Computed values

We ran GGA-PBEsol on Mn2Ge (I4/mmm) and found that its near-Fermi-level density of states (DOS, window half-width ≈ 0.4 eV) is 0.988 states/eV per atom, its spin polarisation near the Fermi level is 18.42 % and its maximum site-projected spin moment is 2.334 μB. When Si3C (P3m1) (at 3 GPa) is calculated with r2SCAN meta-GGA, the near-Fermi-level density of states (DOS, window half-width ≈ 0.4 eV) is 0.171 states/eV per atom. When Fe8SbAs2P (Imm2) is calculated with BLYP, the near-Fermi-level density of states (DOS, window half-width ≈ 0.4 eV) is 0.914 states/eV per atom, the spin polarisation near the Fermi level is -54.11 % and the maximum site-projected spin moment is 2.429 μB. When VIr3Al2 (P4/mmm) is calculated with r2SCAN+D3(BJ)-ATM, the near-Fermi-level density of states (DOS, window half-width ≈ 0.4 eV) is 0.415 states/eV per atom. When CdSnGe2As4 (I-4) is calculated with HSE06 hybrid DFT, the near-Fermi-level density of states (DOS, window half-width ≈ 0.4 eV) is 0.333 states/eV per atom. When Ta3Ni2 (I4/mmm) is calculated with HSE06 hybrid DFT, the near-Fermi-level density of states (DOS, window half-width ≈ 0.4 eV) is 0.519 states/eV per atom. When Cu4AlGaS6 (Cm) (+2.4% biaxial strain in the (001) plane, other dimensions held) is calculated with GGA-PBEsol, the near-Fermi-level density of states (DOS, window half-width ≈ 0.4 eV) is 0.526 states/eV per atom, the E_strained − E_unstrained is 12.65 meV/atom and the mean in-plane stress (negative in compression) is 4.495 GPa. We ran AM05 on W3Zn2CdIn6 (Fmmm) (in the unit cell of W3Zn2CdAl6) and found that its near-Fermi-level density of states (DOS, window half-width ≈ 0.4 eV) is 0.220 states/eV per atom. When Al5N2SbP2 (Cm) is calculated with HISS, the near-Fermi-level density of states (DOS, window half-width ≈ 0.4 eV) is 0.081 states/eV per atom and the ΔH_mix relative to Al5N2P3 (Imm2) and Al5N2Sb3 (Imm2) is 20.52 meV/atom. We ran HSE06 hybrid DFT on YLu3Zr2P6 (Amm2) (+0.75% biaxial strain parallel to (010)) and found that its near-Fermi-level density of states (DOS, window half-width ≈ 0.4 eV) is 0.220 states/eV per atom, its E_strained − E_unstrained is 2.012 meV/atom and its mean in-plane stress (negative in compression) is 2.082 GPa. We ran HSE06 hybrid DFT on Ta2Ru3 (Fmmm) and found that its near-Fermi-level density of states (DOS, window half-width ≈ 0.4 eV) is 0.396 states/eV per atom. We ran optB88-vdW on TaVIr2O8 (Immm) (-1% biaxial strain parallel to (001)) and found that its near-Fermi-level density of states (DOS, window half-width ≈ 0.4 eV) is 0.384 states/eV per atom, its spin polarisation near the Fermi level is 28.34 % and its maximum site-projected spin moment is 1.019 μB. As measured, TiC (Fm-3m) has a shear modulus of 186 GPa (single crystal, 298 K), a Young's modulus of 460 GPa (sound velocity), a Poisson's ratio of 0.189 and a longitudinal speed of sound of 10.12 km/s (ceramic, ultrasonic pulse-echo). When cubic TiC is calculated with GGA-PBEsol, the near-Fermi-level density of states (DOS, window half-width ≈ 0.4 eV) is 0.162 states/eV per atom, the polycrystalline shear modulus in the Voigt-Reuss-Hill approximation is 186.5 GPa, the Hill-averaged Young's modulus is 453.8 GPa, the highest Gamma-point phonon wavenumber of the calculated cell is 696.0 cm⁻¹, the ν_H is 0.216 and the speed of sound (longitudinal, polycrystalline) is 10.13 km/s. When ScZrSiGeAs2 (Pmm2) is calculated with HSE12s, the near-Fermi-level density of states (DOS, window half-width ≈ 0.4 eV) is 0.419 states/eV per atom and the ΔH_mix relative to ScZrGe2As2 (P4mm) and ScZrSi2As2 (P4mm) is 4.183 meV/atom. When Sr3CaRh6Mg2 (R3m) is calculated with rev-vdW-DF2 (remark: doubtful: the average over energy may be far from the value at the Fermi level itself, and can even change the other way), the near-Fermi-level density of states (DOS, window half-width ≈ 0.4 eV) is 0.945 states/eV per atom. We ran GGA-PBEsol on W2AlC (Cm) and found that its near-Fermi-level density of states (DOS, window half-width ≈ 0.4 eV) is 0.618 states/eV per atom and its highest Gamma-point phonon wavenumber of the calculated cell is 727.3 cm⁻¹. When diamond-structure Pb (Fd-3m) is calculated with HSE06 hybrid DFT, the near-Fermi-level density of states (DOS, window half-width ≈ 0.4 eV) is 0.230 states/eV per atom and the highest Gamma-point phonon wavenumber of the calculated cell is 114.9 cm⁻¹. When La2NiPtSi2 (Pc) is calculated with r2SCAN+rVV10, the near-Fermi-level density of states (DOS, window half-width ≈ 0.4 eV) is 0.664 states/eV per atom and the ΔH_mix relative to LaNiSi (I41md) and LaPtSi (I41md) is -0.067 meV/atom. We ran OFR2 on Ir6Zn3ZrAl2 (Immm) (+1.5% biaxial strain in the (100) plane) and found that its near-Fermi-level density of states (DOS, window half-width ≈ 0.4 eV) is 0.246 states/eV per atom. We ran HSE06 hybrid DFT on Cd3In2GaBi3S3 (Cm) and found that its near-Fermi-level density of states (DOS, window half-width ≈ 0.4 eV) is 0.049 states/eV per atom. We ran GGA-PBEsol on MgLa2ZrO (P4/mmm) and found that its near-Fermi-level density of states (DOS, window half-width ≈ 0.4 eV) is 0.897 states/eV per atom and its highest Gamma-point phonon wavenumber of the calculated cell is 499.2 cm⁻¹. When SrCaY2Au4Zn4 (C2/m) (-2.4% biaxial strain in the (001) plane) is calculated with r2SCAN meta-GGA (remark: doubtful: the average over energy may be far from the value at the Fermi level itself, and can even change the other way), the near-Fermi-level density of states (DOS, window half-width ≈ 0.4 eV) is 0.573 states/eV per atom. We ran BLYP on HfV2Pd2 (Cmcm) and found that its near-Fermi-level density of states (DOS, window half-width ≈ 0.4 eV) is 0.938 states/eV per atom. When Mo10AlSn (C2/m) is calculated with GGA-PBEsol, the near-Fermi-level density of states (DOS, window half-width ≈ 0.4 eV) is 0.844 states/eV per atom, the polycrystalline shear modulus in the Voigt-Reuss-Hill approximation is 80.99 GPa, the Hill-averaged Young's modulus is 218.7 GPa, the highest Gamma-point phonon wavenumber of the calculated cell is 329.4 cm⁻¹, the ΔH_mix relative to Mo5Al (Cmmm) and Mo5Sn (Cmmm) is 3.788 meV/atom and the ν_H is 0.350.